| Crystal | Space group | System | Theory | Remark | Result | measured |
|---|---|---|---|---|---|---|
| Nb$_{2}$InC MAX phase | - | N$_{\mathrm{i}}^{×}$, supercell of 32 atoms | r2SCAN | - | density of states within about 0.4 eV of the Fermi energy 0.461 states/eV per atom | - |
| orthorhombic SnGeSi$_{4}$ | Imm2 | (010) slab, 12.0 Å film with H-terminated surfaces | PET-MAD-S 1.6 (machine-learned potential) | - | E$_{surf}$ with the bulk solid and H$_{2}$ molecules as reference states 0.251 J/m² | - |
| orthorhombic Mg$_{4}$AsBrCl$_{4}$ | Amm2 | - | PBEsol | - | ΔE$_{f}$ -1.42 eV atom⁻¹ | - |
| monoclinic NiPS$_{3}$ | C2/m | - | mBJ | - | largest atomic spin magnetic moment 1.515 Bohr magnetons | ordered moment 1.05 μB (monoclinic layered honeycomb, for Ni, quoted from earlier experiment) |
| hexagonal HfReS$_{2}$Se$_{2}$ | P-6m2 | As$_{\mathrm{Se}}$, ε$_{biaxial}$ = +2.4%, strain plane (0001) in the ordered-cell basis, doping level 1/8 | MACE-MPA-0 (machine-learned potential) | doubtful: it includes the strain energy of another functional's geometry | ΔE$_{sub}$ 1.81 eV | - |
| monoclinic Si$_{5}$C$_{2}$Ge$_{3}$ | Cm | V$_{\mathrm{Si}}^{×}$ (site 4 of 5), supercell of 30 atoms | PBEsol | doubtful: a label or description may not fit the structure that was computed | density of states within about 0.4 eV of the Fermi energy 0.187 states/eV per atom | - |
| monoclinic Sb$_{4}$Se$_{3}$Te$_{3}$ | C2/m | isolated sheet, 1-layer-thick film | PBE+D3 | - | computed band gap E$_{g}$ 0.62 eV | bulk Sb2Se1.5Te1.5 (alloy): optical gap 0.09 eV (optical properties) |
| rhombohedral Ni$_{3}$Cu$_{3}$Al$_{2}$ | R-3m | (11-20) slab, thickness t = 6.1 Å | r2SCAN+rVV10 | - | density of states within about 0.2 eV of the Fermi energy 0.564 states/eV per atom | - |
| monoclinic SnSi$_{2}$O$_{6}$ | C2 | - | WC | - | computed band gap E$_{g}$ 3.02 eV | - |
| rhombohedral PbSiCTe | R3m | - | r2SCAN+rVV10 | - | ΔE$_{f}$ 0.58 eV atom⁻¹ | - |
| 2H-MoTe$_{2}$ | P6$_{3}$/mmc | - | rev-vdW-DF2 | - | CBM effective mass 0.55 m0 | - |
| monoclinic In$_{2}$Ga$_{3}$PAs$_{4}$ | Cm | V$_{\mathrm{Ga}}^{×}$ (site 1 of 3), 30 atoms per supercell, pure elements as reference | PBEsol | - | ΔE$_{f}$ 3.19 eV | - |
| tetragonal Re$_{3}$Ir | I4/mmm | (100) slab, thickness t = 7.7 Å | PET-MAD-S 1.6 (machine-learned potential) | - | E$_{surf}$ 3.76 J/m² | - |
| Al2CS | R3m | (11-20) surface, 5.1 Å film | PBEsol | - | density of states within about 0.2 eV of the Fermi energy 0.242 states/eV per atom | - |
| monoclinic CoNi$_{3}$Si$_{4}$ | Pm | Al$_{\mathrm{Co}}$, ε$_{biaxial}$ = +2%, strain plane (100) in the ordered-cell basis, doping level 1/4 | PBEsol | - | ΔE$_{sub}$ 2.13 eV | - |
| rhombohedral V$_{2}$MnCoSb$_{2}$ | R3m | - | r2SCAN | - | harmonic average of the effective mass of holes over crystal directions 0.725 m0 | - |